DFT results

| crystal | symmetry | case | method | theoretical minimum direct band gap [eV] | expt. |
|---|---|---|---|---|---|
| PbSr3Se4 | Pmmm, #47 | - | HSE06 | 2.665 | - |
| chalcopyrite CuInS2 | I-42d | +3% biaxial strain in the (001) plane, other dimensions held | r2SCAN+D3(BJ) | 0.246 | unstrained CuInS2 (chalcopyrite, I-42d): band gap = 1.55 eV (direct) |
| aluminum monoxycarbide | R-3m, #166 | - | B3LYP | 2.280 | - |
| MgRbH2F | P4/mmm, #123 | +0.75% uniaxial deformation along [110] | SOGGA11 | 3.516 | - |
| Zn3V2O8 | P-1 | - | GLLB-SC | 4.100 | Zn3V2O8 (Cmce): band gap = 2.96 eV (powder, UV-vis absorption edge with integrating sphere) |
| ZrHf2S6 | Cm, #8 | +1% uniaxial deformation along [100] | SOGGA | 0.891 | - |
| NbSe2Br2 | C2/m | on the lattice of NbSe2I2 | HISS | 2.391 | - |
| ScAg2BSe4 | I-4, #82 | - | mTASK | 2.606 | - |
| TiKF5 | Immm, #71 | - | HSEsol | 6.306 | - |
| Ni3Ti2ZrSi3 | P3m1, #156 | - | GW (G0W0 from r2SCAN) | 1.530 | - |
| sodium bismuth sulfide | R-3m, #166 | at the lattice parameters of NaDyS2 | HSE06 | 2.283 | NaBiS2 (alloy, Fm-3m): band gap = 1.4 eV (nanostructure, optical absorption) |
| In2NaI3 | Immm, #71 | - | r²SCAN | 2.204 | - |